Calculated properties

1. AlBe$_2$Mn$_3$ in P-3m1, trigonal: r2SCAN V/N 11 Å^3/atom
2. CsAlF4 in I41/a: r2SCAN+rVV10 V/N 19 Å^3/atom; vs expt.: CsAlF4 (P-62m): volume 16.12 Å³/atom (diffraction)
3. MgCaBaTe$_3$ in Cmcm, orthorhombic: HSEsol V/N 34 Å^3/atom
4. Ga$_4$Np in Imma, orthorhombic: r2SCAN V/N 19 Å^3/atom
5. OsLi$_2$O$_3$ in C2/m, monoclinic: r2SCAN V/N 9 Å^3/atom
6. AgVF7 in P21: r2SCAN+U V/N 15 Å^3/atom
7. Cl2·2H2O in Cm: r2SCAN+D4 V/N 15 Å^3/atom
8. Lu$_2$Sr$_2$S$_5$ in Amm2, orthorhombic: r2SCAN+rVV10 V/N 25 Å^3/atom